First-principles data

* CoPdTiZr (P4mm): PET-OMat-S (machine-learned potential) elastic constant C44 38.28 GPa, Poisson's ratio (Hill average) 0.404, longitudinal speed of sound in a polycrystal 4.818 km/s, transverse speed of sound in a polycrystal 1.935 km/s, elastic Debye temperature 259.9 K
* CoSiZr (P4/nmm): r2SCAN meta-GGA density of states within about 0.4 eV of the Fermi level 0.637 states/eV per atom
* AgHfZr2, (110)-oriented film, about 9 Å thick, with Nb for the outermost Zr: HISS calculated band gap 0.00 eV
* UO2F2 (uranium difluoride dioxide) (R-3m), two-dimensional structure, 4 layers: r2SCAN+rVV10+SOC calculated smallest direct gap 2.165 eV
* Ga4Al3P7 (I-4m2): GFN1-xTB (tight binding) bulk modulus 69 GPa
* Ti2Si (P63/mmc), (10-10) surface, 11.4 Å film: HSEsol calculated band gap 0.00 eV
* SeTe2Zn3 (Pmm2), Bi_Te (site 2 of 3), 1 in 8: PBEsol+D3(BJ) (remark: doubtful) net spin moment of the cell 0.204 μB, largest spin moment on one atom 0.076 μB
* Al4PdSi(110) slab (I41/amd), 4.2 Å film: GGA-PBEsol work function 4.49 eV
* TiSi2-type Al2Ru, Pb_Al, 1 in 32: HSE06 hybrid DFT calculated widest gap near the Fermi level 0.538 eV, calculated gap between filled and empty levels 0.000 eV [measured: undoped Al2Ru (Fddd): band gap = 0.3 eV (polycrystal, 95% dense, Arrhenius fit of resistivity above 500 K)]
* MgZnS2 (P-4m2), In substituting for Zn, 1 in 8: AM05 net spin moment of the cell 0.924 μB, largest spin moment on one atom 0.244 μB
* BiMoTi2 (P4/mmm), Ta_Ti, 1 in 16: GGA-PBEsol lattice constant a 3.440 Å, lattice constant c 5.983 Å, mean distance from the doped site to its 14 nearest neighbours 3.052 Å, change in volume per atom 0.416 %
* SrMg6Al2 (P4/mmm), neutral N interstitial, 72-atom cell: AM05 density of states within about 0.4 eV of the Fermi level 0.449 states/eV per atom
* Ba4I5P(100) slab (C2/m), 10.1 Å film: HSE06 hybrid DFT surface energy 0.07 J/m2
* InGaSSe2 (R3m), sheet, 3 layers: r2SCAN+D3(BJ) calculated band gap 0.00 eV
* AlInPt4Sb2Ti4 (I-4): HSE06 hybrid DFT onset of strong absorption (10 per μm) 2.042 eV, reflectance at 589 nm 48.77 %, refractive index at 589 nm 5.550, extinction coefficient at 589 nm 0.657, refractive index at 193 nm 2.103, extinction coefficient at 193 nm 2.606
* Pd5AgSi (P4/mmm), Pb substituting for Ag, 1 in 4: DFT-LDA (remark: doubtful: it includes the strain energy of another functional's geometry) substitution energy -1.17 eV
* GdPdTl(10-10) slab (P-62m), 20.0 Å film: GGA-PBEsol work function 3.38 eV
* Ag2S3Se (Cc): MS1 (remark: doubtful: it includes the strain energy of another functional's geometry) formation energy 0.07 eV/atom
* GaNi4Ta(100) slab (C2/m), 8.5 Å film: GGA-PBEsol work function 4.79 eV
* Al2AsB2N3(010) slab (Cm), 4.0 Å film: HSE12s+SOC (remark: doubtful: a label or description may not fit the structure that was computed) calculated band gap 1.86 eV
* A15 SbV3 (Pm-3n), Sn_Sb, 1 in 8: HSE06 hybrid DFT density of states within about 0.4 eV of the Fermi level 0.405 states/eV per atom
* Ag2Au3In3 (C2/m), Pb_In (next to 4 Ag and 6 Au), 1 in 9: r2SCAN meta-GGA density of states within about 0.4 eV of the Fermi level 0.292 states/eV per atom
* MgPt2Zr2 (P4/mbm), Pt_Zr^×, 30-atom cell, from the pure elements: MACE-MPA-0 (machine-learned potential) formation energy 1.19 eV
* Y4Ru4Ga (C2/m): GGA-PBEsol formation energy -0.34 eV/atom
* Li2ScInTe4 (Fdd2): r2SCAN meta-GGA calculated band gap 0.26 eV
* BrCuH6N2 (C2/c): r2SCAN+D3(BJ) lattice constant a 6.685 Å, lattice constant b 12.65 Å, lattice constant c 5.652 Å, β of the conventional cell 114.1 ° [measured: a = 6.602, b = 12.879, c = 5.861 Å (single crystal, 100 K, single-crystal diffraction, on the paper's own axes)]
* Al3Fe8Sc (P3m1), Sc_Al^× (next to 3 Al, 12 Fe and 1 Sc), 36-atom cell: r2SCAN meta-GGA mean outward shift of the defect site's first shell of neighbours 0.029 Å, largest shift of a host atom 0.037 Å
* rocksalt plutonium antimonide: HSE06 hybrid DFT density of states within about 0.4 eV of the Fermi level 1.389 states/eV per atom, spin polarisation near the Fermi level 85.26 %, largest spin moment on one atom 5.008 μB [measured: ordered moment = 0.75 μB (for Pu, at a low temperature, by neutron diffraction, on a single crystal)]
* perovskite bismuth indate (Pna21): HSE06+BSE median energy of the optical transitions 5.903 eV
* Au6Mn2Pd3 (C2/m): PET-OMat-S (machine-learned potential) volume 16.6 Å³/atom
* Co2P2O7 (C2/m): r2SCAN+rVV10 (remark: doubtful: the run may have ended in a false, metastable or unconverged electronic or spin state) density of states within about 0.4 eV of the Fermi level 0.465 states/eV per atom, spin polarisation near the Fermi level -100 %
* B2GaV5 (I4/mcm): BLYP density of states within about 0.4 eV of the Fermi level 0.644 states/eV per atom